Computed values

Measurements on LiNbO3 (R3c) at ambient pressure find an optical gap of 3.68 eV (direct, stoichiometric composition). At the PBE level, paraelectric lithium niobate (at 6 GPa) shows a calculated band gap of 2.6 eV.

According to LDA, beta-SnF2 in P212121 (-2% uniaxial strain along [100]) has a calculated band gap of 3.3 eV.

When RuAs2 (Pnnm) is measured, the band gap is 0.8 eV (powder, 300 K, optical reflectance). At the HSE06 level, marcasite-type RuAs2 in Pnnm shows a calculated band gap of 1.1 eV.

At the r²SCAN level, trigonal ZrSi3C4 in P3m1 shows a calculated band gap of 1.1 eV.

According to PBE, CoNi2B3 in Amm2 (+3% biaxial strain in the (001) plane) has a calculated band gap of 0.0 eV.

At the LDA level, tetragonal Li2NbSe2 in P-4m2 (ε_biax = +1.6% in the (001) plane) shows a calculated band gap of 0.0 eV.

According to GW (G0W0@LDA), HfSnO4 in Cmmm has a calculated band gap of 4.3 eV.

At the PBEsol level, monoclinic LaAs3O8 in Cm shows a calculated band gap of 1.9 eV.